Computed values

formula & symmetry & case & theory & result & experiment \\
\hline
ZrHfIn2Si2 & P-3m1, No. 164 & - & SevenNet-l3i5 (machine-learned potential) & formation energy 0.0 eV per atom & - \\
beta-SiC & - & +0.5% (001) biaxial strain & DFT (PBEsol) & volume 10 Å³ per atom & unstrained SiC (F-43m): volume = 10.35 Å³/atom (diffraction) \\
Nb2HfN3 & I4/mmm, No. 139 & +2% [001] uniaxial strain & DFT (PBEsol) & density of states within about 0.2 eV of the Fermi level 0.362 states/eV per atom; energy relative to the unstrained cell 6.575 meV/atom; uniaxial stress, positive in tension 9.534 GPa & - \\
Ba2ZrTiO6 & Fm-3m & - & HSE06 hybrid DFT & theoretical smallest direct gap 3.762 eV & - \\
AlCuTe2 & R-3m, No. 166 & - & DFT (PBE) & formation energy -0.1 eV per atom & - \\
Mg3PbSe2Te2 & Cm, No. 8 & - & GLLB-SC & mean electron effective mass 0.31 electron masses & - \\
FePdAgIn & F-43m & - & DFT (PBEsol) & density of states at the Fermi level 0.675 states/eV per atom; mean Fermi velocity 4.067 10⁵ m/s; spin polarisation near the Fermi level -51.67 %; elastic constant C11 137.6 GPa; elastic constant C12 140.4 GPa; elastic constant C44 68.88 GPa & - \\
MgHgSeTe & P4/mmm, No. 123 & - & DFT-LDA & volume 24 Å³ per atom & - \\
TaCu3As2I2 & Cmm2, No. 35 & at p = 3 GPa & r2SCAN0 & theoretical band gap 1.7 eV & - \\
Al2Ga6NP7 & Pm, No. 6 & - & MACE-MPA-0+D3(BJ) (machine-learned potential) & formation energy -0.4 eV per atom & - \\
Ca2N & R-3m & at 3 GPa & MS2 & volume 22 Å³ per atom & Ca2N (R-3m) at ambient pressure: volume = 24.02 Å³/atom (298 K, diffraction) \\
Ba2HgZnO4 & P4/mmm & +2% biaxial strain in the (001) plane, other dimensions held & MACE-MPA-0 (machine-learned potential) & lowest optical phonon at the zone centre (negative if imaginary) 34.90 cm⁻¹ & - \\